Calculated properties

According to DFT (r2SCAN), a neutral vacant Ge site (next to 4 Pt) in orthorhombic NiPt₃Ti₄Ge₄ (Amm2) (24-site supercell) has a theoretical widest band gap in the vicinity of the Fermi level of 0.328 eV and a theoretical gap between the highest occupied and lowest unoccupied levels of 0.000 eV.
According to DD-PBE0, tetragonal TaCuAg₂Te₄ (P-42m) has a theoretical widest band gap in the vicinity of the Fermi level of 1.847 eV and a theoretical gap between the highest occupied and lowest unoccupied levels of 1.847 eV.
According to DD-r²SCANH, Mg substituting for Ni in rhombohedral La2MnNiO6 (R-3) (1 in 4) has a theoretical widest band gap in the vicinity of the Fermi level of 2.466 eV, a theoretical gap between the highest occupied and lowest unoccupied levels of 2.466 eV, a total spin moment per cell of 18 Bohr magnetons and a largest on-site spin moment of 2.831 Bohr magnetons. Measurements on La2MnNiO6 (P21/c) find an optical gap of 1.42 eV (assuming direct allowed transitions, at an unstated temperature, from a Tauc plot of absorption, on a polycrystal).
At the hybrid DFT (HSE06) level, substitutional Au on the Mg site in tetragonal HfMgN₂ (I4₁/amd) (1 of 8 replaced) shows a theoretical widest band gap in the vicinity of the Fermi level of 0.210 eV and a theoretical gap between the highest occupied and lowest unoccupied levels of 0.000 eV.